Computed values

We ran DFT-LDA on Si2GeSn (R3m) (-1% uniaxial strain along [11-20]) and found that its calculated energy band gap is 0.00 eV.
We ran LDA (VWN) on HfNb2TaC4 (R3m) (on the lattice of HfNb2VC4) and found that its calculated energy band gap is 0.00 eV.
We ran SCAN on tetragonal Al3NiPtRu (P4mm) and found that its calculated energy band gap is 0.00 eV.
When trigonal SnW3SSe7 (P3m1) (-0.8% biaxial strain parallel to (0001)) is calculated with PBE+D3(BJ), the calculated energy band gap is 0.00 eV.
We ran rev-vdW-DF2 on orthorhombic Mo3WSe8 (Pmm2) and found that its calculated energy band gap is 0.85 eV.
When orthorhombic InSc4YN6 (Amm2) (-2.4% biaxial strain parallel to (001)) is calculated with r2SCAN meta-GGA, the calculated energy band gap is 1.44 eV.
When monoclinic TaBiBa2O6 (-1% biaxial strain parallel to (100)) is calculated with HSE06@PBE (remark: doubtful: the step to a band edge, which was taken from another method's bands, may not hold here), the calculated energy band gap is 3.59 eV. Experiment gives TaBiBa2O6 (R-3) a band gap of 3.2 eV (film, 40 nm, optical absorption).
We ran DFT-LDA on trigonal NiCo2Si6 (P-3m1) (+2.4% biaxial strain parallel to (11-20)) and found that its calculated energy band gap is 0.00 eV.
When monoclinic WZnO4 is calculated with HSE06@PBE, the calculated energy band gap is 4.64 eV.
We ran DFT (PBEsol) on trigonal Al2Ti8C3N3 (P-3m1) (same cell size and shape as Hf8Al2C3N3) and found that its calculated energy band gap is 0.00 eV.
We ran HSE06@PBE on rhombohedral Mg2AsBr (R3m) (at 6 GPa) and found that its calculated energy band gap is 1.04 eV.
When trigonal AlInN2 (P3m1) is calculated with GW (G0W0@PBE), the calculated energy band gap is 1.68 eV. As measured, Al0.5In0.5N (alloy, wurtzite, P63mc) has an optical gap of 2.56 eV (film, sputtered on sapphire, degenerate n-type 10^20-10^21 cm-3, Burstein-Moss shifted).
When HfSSe (P3m1) (-1.5% biaxial strain in the (0001) plane) is calculated with PBE0, the calculated energy band gap is 1.66 eV.
We ran HSE06 hybrid DFT on orthorhombic TiWO4 (Cmmm) and found that its calculated energy band gap is 0.00 eV.
When a sheet of WS2 (-2% biaxial strain in its plane) is calculated with HSE06 hybrid DFT, the calculated energy band gap is 2.49 eV.
When monoclinic Zn3Mg5S4Se4 (Cm) is calculated with revTPSS, the calculated energy band gap is 2.12 eV.